TaNbC in P3m1
functional: PET-OMat-S (machine-learned potential)
cell volume per atom: 14.1 A^3/atom

copper gallium oxide in P4mm, no. 99
functional: PBE+D3(BJ)
cell volume per atom: 12.1 A^3/atom
observed: CuGaO2 (R-3m): volume 11.32 Å³/atom (diffraction)

HfNbN2 in Cm, no. 8
functional: PET-MAD-S 1.6 (machine-learned potential)
cell volume per atom: 11.3 A^3/atom

YSc2N3 in I4/mmm, no. 139, (001)-plane biaxial strain: +1.6%
functional: GGA-PBEsol
cell volume per atom: 12.6 A^3/atom

vanadium dioxide in I41/amd, no. 141
functional: GGA-PBEsol
cell volume per atom: 10.6 A^3/atom
observed: VO2 (P21/c): volume 9.79 Å³/atom (diffraction)

Zr3Cu in Pm-3m, -1.5% uniaxial strain along [111]
functional: PET-OMat-S (machine-learned potential)
cell volume per atom: 20.0 A^3/atom

Cs3AgO in P63/mmc, no. 194, (10-10)-plane biaxial strain: -3%
functional: DFT-LDA
cell volume per atom: 33.7 A^3/atom

CaSnO2 in Pmma
functional: DFT-LDA
cell volume per atom: 14.7 A^3/atom

HfZr2N3 in I4/mmm, no. 139
functional: SevenNet-0 (machine-learned potential)
cell volume per atom: 12.1 A^3/atom

Ge9Si in R3m, no. 160, (0001)-plane biaxial strain: -1.5%
functional: Tersoff (force field)
cell volume per atom: 21.8 A^3/atom

CsRbSr2I6 in P4/mmm, no. 123
functional: GGA-PBEsol
cell volume per atom: 50.8 A^3/atom

In2Ga2As3Sb in R3m, no. 160, uniaxial [0001] strain of +0.75%
functional: GGA-PBEsol
cell volume per atom: 27.0 A^3/atom

C15 ZrZn2 in Fd-3m
functional: PET-OMat-S (machine-learned potential)
cell volume per atom: 17.0 A^3/atom
observed: volume 16.86 Å³/atom (diffraction)

titanium dioxide in P6222, no. 180
functional: rigid-ion Morse (force field)
cell volume per atom: 19.2 A^3/atom
observed: TiO2 (P42/mnm): volume 10.40 Å³/atom (diffraction)

indium in R-3m, no. 166
functional: GGA-PBE
cell volume per atom: 27.8 A^3/atom
observed: In (I4/mmm): volume 26.14 Å³/atom (diffraction)

Sn2ZrSe3Te3 in P3m1
functional: PBE+D3(BJ)
cell volume per atom: 27.4 A^3/atom

Zr3N2O3 in Cmcm, no. 63
functional: SevenNet-0 (machine-learned potential)
cell volume per atom: 14.8 A^3/atom

BST50 in Pm, no. 6, uniaxial [010] strain of +2.25%
functional: PET-OMAD-S (machine-learned potential)
cell volume per atom: 12.4 A^3/atom

Sn3Se4Te2 in P3m1, no. 156
functional: rVV10
cell volume per atom: 28.9 A^3/atom

Ga7P4Sb3 in Cm, no. 8
functional: PET-MAD-S 1.6 (machine-learned potential)
cell volume per atom: 23.6 A^3/atom

Rb2PbCuBr6 in Fm-3m, no. 225
functional: GGA-PBEsol
cell volume per atom: 31.8 A^3/atom

rocksalt lead selenide, under 1 GPa
functional: GGA-PBE
cell volume per atom: 29.3 A^3/atom
observed: PbSe (Fm-3m) at ambient pressure: volume 28.71 Å³/atom (diffraction)

Ga4PAs3 in I-42m, no. 121
functional: PBE+D3(BJ)
cell volume per atom: 22.4 A^3/atom

NaLiTe2 in P63/mmc, no. 194
functional: DFT-LDA
cell volume per atom: 26.3 A^3/atom